Computed values

Compound; Symmetry; System; Method; Remark; Result; experimental value
InAl3As2Sb2; Cmm2; Zn substituting for Al (site 1 of 2), 1 in 12; DFT (r2SCAN); -; "calculated widest gap near the Fermi level 0.882 eV; calculated gap between filled and empty levels 0.000 eV"; -
Pt₂ZrSe₄Te₂; No. 8; -; rVV10; -; calculated band gap 0.00 eV; -
HgAgPS₄; No. 7; -; PBE0; -; "calculated widest gap near the Fermi level 3.226 eV; calculated gap between filled and empty levels 3.226 eV"; band gap 2.63 eV (optical band gap)
ordered HfS₁.₄Se₀.₆; No. 8; -; HISS; -; "calculated smallest direct gap 2.059 eV; hole mass (harmonic mean over directions) 0.469 m_e"; -
TaScCaBaO₆; No. 216; -; rSCAN; -; formation energy -3.41 eV/atom; -
Sn₂Nb₂Te₃S₃Se₂; No. 8; -; r²SCAN+rVV10; -; volume 26.7 Å³/atom; -
Ru₂CeCP; No. 63; -; DFT (r2SCAN); -; density of states within about 0.4 eV of the Fermi level 1.317 states/eV per atom; -
V₅Se₄; No. 87; -; hybrid DFT (HSE06); doubtful: it includes the strain energy of another functional's geometry; formation energy -0.77 eV/atom; -
Cu₁₀Ni₃Co₃; No. 65; -; DFT (r2SCAN); -; net magnetic moment 0.44 μB/atom; -
La₈GeTe₄S₃; No. 166; neutral sulfur vacancy defect (VS), 32-atom simulation cell; DFT (r2SCAN); -; "mean outward shift of the defect site's first shell of neighbours 0.060 Å; largest shift of a host atom 0.092 Å"; -
SnTi₂NbS₈; No. 5; sheet, thickness 1 layer; r²SCAN+D3(BJ); -; formation energy -1.12 eV/atom; -
Au₃La₃Sb₄; No. 220; mercury substitutional on gold (HgAu), substituted fraction x = 1/12; DFT-PBEsol; -; "calculated widest gap near the Fermi level 0.467 eV; calculated gap between filled and empty levels 0.000 eV"; undoped Au3La3Sb4 (I-43d): band gap 0.15 eV (polycrystal, optical reflectivity)